Computed values

[GW (G0W0@PBEsol)] Al3 As4 Ga2 P1 (space group Imm2), keeping the In2Al3PAs4 lattice: computed direct band gap = 1.585 eV
[HSE06] Ga1 In4 N5 (space group I4/m), uniaxial [100] strain of -0.8%: computed direct band gap = 2.137 eV, total energy per atom referenced to zero strain = 0.639 meV per atom, longitudinal stress in uniaxial tension (+) or compression (−) = -1.996 GPa [lab value: Ga0.2In0.8N (alloy, P63mc): band gap = 0.98 eV (film, 10 K, photoluminescence)]
[r²SCAN] silver gallium sulfide (space group R-3m): computed direct band gap = 1.702 eV [lab value: AgGaS2 (chalcopyrite, I-42d): band gap = 2.55 eV]
[HSE06+D3] ScOI (space group C2/m), -3% biaxial strain in the (100) plane, other dimensions held: computed direct band gap = 3.518 eV, average in-plane stress (tensile positive) = -5.475 GPa